According to HSE, C2Cr3Mo2 (C2/m, monoclinic) has a volume per atom of 10.2 Å3/atom.

According to TASK, Al7Nb2RuTi2 (Imm2, orthorhombic) has a DOS near E_F (about ±0.4 eV) of 0.480 states/eV per atom.

According to PET-MAD-S 1.6+D3(BJ) (machine-learned potential), C28H16N2 (C2/c, monoclinic) (under 1.5 GPa) (remark: doubtful: it relaxed to a cell whose proportions differ from the given one's by over 8%) has a volume per atom of 9.2 Å3/atom. Experimentally, C28H16N2 (C2/c) at ambient pressure has a volume of 10.38 Å³/atom (190 K, diffraction).

At the HSE level, As2In5P3 (C2, monoclinic) shows a volume per atom of 26.7 Å3/atom.